DFT results

crystal & symmetry & case & functional & remark & result & experimental value \\
\hline
antifluorite K2ReCl6 & Fm-3m & - & r²SCAN & - & calculated electronic band gap 1.65 eV & - \\
TaNb$_{2}$AsO$_{10}$ & #99 & - & GGA-PBE & - & calculated electronic band gap 0.91 eV & - \\
Sb2S3 & R-3m & - & PET-OMat-S+D3(BJ) (machine-learned potential) & - & stiffness matrix element C44 20.93 GPa; Poisson's ratio from the Hill-averaged bulk and shear moduli 0.280 & - \\
VTi$_{2}$MoSi$_{8}$ & #123 & - & PET-OMat-S (machine-learned potential) & - & stiffness matrix element C44 157.8 GPa & - \\
VNbO$_{4}$ & #113 & - & LAK & doubtful: it includes the strain energy of another functional's geometry & ΔH$_{f}$ -2.97 eV atom⁻¹ & - \\
YRe$_{2}$SiC & #63 & - & GGA-PBEsol & - & maximum distance from C to its first-shell neighbors 1.931 Å & - \\
LaGa$_{2}$ & #191 & -0.5% (0001) biaxial strain & GGA-PBE & - & V/N 24.0 Å³ per atom & unstrained LaGa2 (P6/mmm): volume = 23.72 Å³/atom (293 K, diffraction) \\
3R-ScCuO$_{2}$ & - & strained +2.25% in shear between [11$\bar{2}$0] and [1$\bar{1}$00] & r²SCAN+D3(BJ) & without LO-TO splitting & maximum zone-center phonon frequency (no LO-TO splitting) 709 1/cm & - \\
SnCuO2 & - & sheet, +4.5% uniaxial strain in its plane, at right angles to a shortest lattice vector, other dimensions held & GGA-PBE & - & strain energy 11.77 meV atom⁻¹; σ$_{2D}$ (uniaxial, tensile positive) 2.368 N/m & - \\
CuBiNF & #156 & - & BLYP & - & hole effective mass (harmonic mean over directions) 2.471 m0 & - \\
ZnCd$_{2}$S$_{2}$Se & #156 & - & MACE-MPA-0 (machine-learned potential) & - & stiffness matrix element C44 14.38 GPa; Poisson's ratio from the Hill-averaged bulk and shear moduli 0.350; polycrystalline longitudinal sound velocity 3.976 km s⁻¹; isotropic aggregate V$_{S}$ 1.908 km s⁻¹; Debye temperature derived from elastic moduli 217.1 K & - \\
MnZnSe$_{2}$ & #156 & - & GGA-PBEsol & - & largest atomic spin magnetic moment 4.279 μB & - \\
Al$_{6}$PAs$_{5}$ & #156 & - & GFN1-xTB (tight binding) & - & G$_{H}$ 29.32 GPa; aggregate Young's modulus Y (VRH) 76.97 GPa; stiffness matrix element C11 115.0 GPa; stiffness matrix element C12 49.38 GPa; stiffness matrix element C13 41.25 GPa; stiffness matrix element C33 122.0 GPa & - \\
GeBi$_{2}$Te$_{4}$ & #166 & - & r²SCAN & - & electron effective mass m* 0.13 m0 & - \\
Co2PdPtNi2 & P3m1 & - & EAM (force field) & - & V/N 12.4 Å³ per atom & - \\
ordered Hf$_{0.25}$Zr$_{0.75}$O$_{2}$ & #6 & - & MACE-MPA-0 (machine-learned potential) & - & V/N 12.3 Å³ per atom & - \\